* Bi$_2$Cl$_8$Mg$_3$S$_2$ (space group C2/m): r²SCAN+D3(BJ) D$_{calc}$ 3.828 g/cm^3, nearest-neighbor distance averaged over all atoms 2.577 Å, unit-cell edge length a 12.51 Å, length of lattice vector b 7.521 Å, c-axis lattice parameter 8.807 Å, β (conventional cell) 118.6 degrees
* PbFCl-type BaFI, -2.25% axial strain along [110] at fixed cross-section: HSEsol computed minimum direct band gap 4.899 eV
* CdZnSSe (space group P3m1): DFT-HSE06 computed minimum direct band gap 1.835 eV [experiment: Cd0.5Zn0.5S0.5Se0.5 (wurtzite, P63mc): band gap = 2.43 eV (film, 300 K, optical transmission)]
* BiO$_3$Ru (space group P4mm), at p = 5 GPa: rev-vdW-DF2 unit-cell edge length a 4.017 Å, c-axis lattice parameter 3.853 Å, D$_{calc}$ 9.562 g/cm^3, nearest-neighbor distance averaged over all atoms 2.059 Å, shortest Ru–X distance (X in the first shell) 1.921 Å, longest Ru–neighbour distance in the first coordination sphere 2.033 Å
* Ni$_2$Pd (space group P6$_3$/mmc), at p = 5 GPa: DFT-PBEsol unit-cell edge length a 4.098 Å, c-axis lattice parameter 4.892 Å, D$_{calc}$ 10.45 g/cm^3, nearest-neighbor distance averaged over all atoms 2.393 Å, shortest Pd–X distance (X in the first shell) 2.366 Å, longest Pd–neighbour distance in the first coordination sphere 2.663 Å
* ZrMoWTiO8 (space group Pm): AM05 computed energy band gap 0.00 eV
* Pb$_2$ZrTiO$_6$ (lead zirconate titanate 50/50) (space group P4mm), +1.6% biaxial strain parallel to (001), zero out-of-plane strain: DFT-PBEsol nearest-neighbor distance averaged over all atoms 2.074 Å, shortest Pb–X distance (X in the first shell) 2.499 Å, longest Pb–neighbour distance in the first coordination sphere 2.544 Å
* HfGeO4 (space group I41/a): SevenNet-0 (machine-learned potential) (remark: without LO-TO splitting) ω$_{max}$(Γ) 727 cm-1
* HfS$_8$Zr$_3$ (space group P$\bar{4}$m2): DFT-PBEsol unit-cell edge length a 4.359 Å, c-axis lattice parameter 12.60 Å, D$_{calc}$ 4.915 g/cm^3, nearest-neighbor distance averaged over all atoms 2.532 Å, shortest Hf–X distance (X in the first shell) 2.528 Å, longest Hf–neighbour distance in the first coordination sphere 2.528 Å
* CHfMoN (space group P3m1), -2.4% isotropic strain within the (0001) plane: optB86b-vdW N(E) within ~0.2 eV of E$_F$ 0.840 states/eV per atom, average band velocity magnitude at E$_F$ 2.808 10⁵ m/s
* Ga3PAsSb (space group P3m1): DFT-PBE (remark: doubtful) G$_H$ 36.83 GPa, VRH Young's modulus 90.94 GPa, elastic stiffness coefficient c$_{11}$ 110.5 GPa, elastic stiffness coefficient c$_{12}$ 33.05 GPa, elastic stiffness coefficient c$_{13}$ 25.91 GPa, elastic stiffness coefficient c$_{33}$ 123.1 GPa
* Ba$_4$O$_{12}$SnZr$_3$ (space group P4/mmm), +1% isotropic strain within the (001) plane: DFT-PBEsol m$_e$* 0.59 m₀